First-principles data

r2SCAN+rVV10 predicts that CaMgBr₄ [P2/m] has a cell volume per atom of 29 Å^3/atom.

r2SCAN+U predicts that Cu₃Fe₂(SeO₃)₆ [P2₁/c] has a cell volume per atom of 13 Å^3/atom. Measurements on it find a volume of 13.42 Å³/atom (293 K, diffraction).

r2SCAN gives Tl2MoO2F4 [Ama2] a cell volume per atom of 17 Å^3/atom.

r2SCAN predicts that Sr₂ZrIrO₆ [Fm-3m] has a cell volume per atom of 13 Å^3/atom.

r2SCAN+rVV10 predicts that C16H24Br2N4O2S2 [P-1] has a cell volume per atom of 10 Å^3/atom.

r2SCAN predicts that La₅Pt₂Ag [I4/mcm] has a cell volume per atom of 29 Å^3/atom.

r2SCAN+rVV10 gives Ba3VS5 [Pnma] a cell volume per atom of 27 Å^3/atom.

r2SCAN gives AgAu8Ga2 [C2/m] a cell volume per atom of 17 Å^3/atom.

r2SCAN predicts that ordered ZnGa₀.₇₅Al₀.₂₅ [C2/m] has a cell volume per atom of 17 Å^3/atom.

r2SCAN predicts that Ag₅S₂F [Cm] has a cell volume per atom of 18 Å^3/atom.

r2SCAN gives Co₂Pd₉Au [P4/mmm] a cell volume per atom of 15 Å^3/atom.

r2SCAN+rVV10 predicts that Na2NdBiTe4 [P2/m] has a cell volume per atom of 33 Å^3/atom.